DFT results

Calculations on monoclinic Zn2GeSiN4 (P2_1) (ε_biax = +3% in the (100) plane) with PET-OMat-S (machine-learned potential) yield a volume of 12 Å^3/atom. With GGA-PBEsol, we obtain for tetragonal Pt-Ni-Pb compound Pt3Ni3Pb2 (P-4m2) a computed E_gap of 0.0 eV. With GGA-PBE, we obtain for MoO3-II (P21/m) (remark: doubtful: it includes the strain energy of another functional's geometry) a ΔE (vs. P21/c phase) of 12.33 meV atom⁻¹. With MACE-MPA-0 (machine-learned potential), we obtain for orthorhombic iron nickel silicide (Fe3NiSi8) (Pmmm) (remark: without LO-TO splitting) a highest optical phonon frequency at Γ of 327 cm^-1. With r²SCAN, we obtain for monoclinic Hf6CN5 (C2/m) (uniaxial strain ε = +0.8% along [100]) a near-Fermi-level density of states (DOS, window half-width ≈ 0.4 eV) of 0.248 states/eV per atom, a total energy per atom referenced to zero strain of 1.106 meV atom⁻¹ and a uniaxial normal stress (compression negative) of 4.016 GPa. Calculations on Cd5HgSe6 (P-3m1) with GGA-PBEsol yield an enthalpy of formation of -0.4 eV per atom. With EAM (force field), we obtain for platinum a bulk elastic modulus of 281 GPa. When it is measured, the bulk modulus is 277 GPa (equation of state from compression to 100 GPa). With MACE-MPA-0+D3(BJ) (machine-learned potential), we obtain for Al2TeSe (R3m) (remark: without LO-TO splitting) a highest optical phonon frequency at Γ of 403 cm^-1. With WC, we obtain for trigonal Li-Cu compound LiCu2 (P-3m1) a computed E_gap of 0.0 eV. With HSE, we obtain for rhombohedral InBN2 (R32) (at 12 gigapascals) a computed E_gap of 0.0 eV. Calculations on rhombohedral cadmium nickel oxide (CdNiO2) (R-3m) (same cell size and shape as MgNiO2) with GGA-PBE yield an average nearest-neighbor distance of 2.068 Å and an average distance from the Cd site to its 6 nearest neighbors of 2.226 Å. With PBE+D3(BJ), we obtain for monoclinic ScTaSb2Cl2 (P2/m) a lattice parameter a of 6.499 Å, a b-axis length of 3.140 Å, a cell parameter along the c axis of 6.782 Å, a ρ of 6.509 g/cm3, an average nearest-neighbor distance of 2.635 Å and a conventional unit cell angle β of 95.14 degrees. Calculations on trigonal ordered In0.5Al0.5Sb (P3m1) (ε_biax = -1.2% in the (0001) plane) with SevenNet-0 (machine-learned potential) (remark: without LO-TO splitting) yield a highest optical phonon frequency at Γ of 278 cm^-1. Calculations on NbW2Mo3 (C2/m) with LDA yield a computed E_gap of 0.0 eV. With Stillinger-Weber (force field), we obtain for trigonal ordered Hg0.5Zn0.5Se (P3m1) (ε_biax = +1% in the (0001) plane) a volume of 26 Å^3/atom. Calculations on tetragonal Ta-Co compound Ta2Co (I4/mcm) (ε_biax = +2% in the (001) plane) with GGA-PBE yield a volume of 16 Å^3/atom. In experiments on unstrained Ta2Co (I4/mcm), the volume is 15.49 Å³/atom (diffraction).